{"compound": "SnSi2O6", "space_group": "C222, orthorhombic", "system": "in the GeSi2O6 lattice", "method": "DFT (r2SCAN)", "remark": "doubtful", "hole effective mass m_h* harmonically averaged over directions [m₀]": 2.052}
{"compound": "Li2VP2O8", "space_group": "Cc, monoclinic", "method": "DFT (r2SCAN)", "max. atomic spin moment m_s [μB]": 1.020}
{"compound": "TaAl3", "space_group": "I4/mmm", "method": "DFT (r2SCAN)", "remark": "doubtful: it includes the strain energy of another functional's geometry", "formation energy per atom [eV/atom]": -0.28}
{"compound": "GeSSe", "system": "sheet", "method": "MACE-MPA-0 (machine-learned potential)", "mean 2D Young's modulus [N/m]": 54.73}
{"compound": "CsSrI3", "space_group": "Pm-3m, cubic", "method": "AM05", "electron band mass [m₀]": 0.30}
{"compound": "rock-salt LiCl", "system": "under biaxial strain of -1% in the (110) plane", "measured": "LiCl (Fm-3m): highest zone-centre phonon = 201 cm⁻¹ (film, far-infrared transmission)", "method": "DFT (LDA)", "remark": "without LO-TO splitting", "maximum zone-center phonon frequency (no LO-TO splitting) [cm⁻¹]": 253}
{"compound": "In3GaSb4", "space_group": "R3m", "method": "PET-OMat-S (machine-learned potential)", "elastic constant C44 [GPa]": 15.90, "polycrystalline Poisson's ratio ν (Hill average)": 0.296, "calculated Vickers hardness (empirical relation) [GPa]": 2.733, "longitudinal sound velocity v_l (polycrystalline) [km/s]": 3.418, "polycrystalline transverse sound velocity [km/s]": 1.839, "θ_D from elastic constants [K]": 186.9}
{"compound": "marcasite-type RuAs2", "system": "at 4 GPa", "method": "DFT (PBEsol)", "remark": "without LO-TO splitting", "maximum zone-center phonon frequency (no LO-TO splitting) [cm⁻¹]": 315}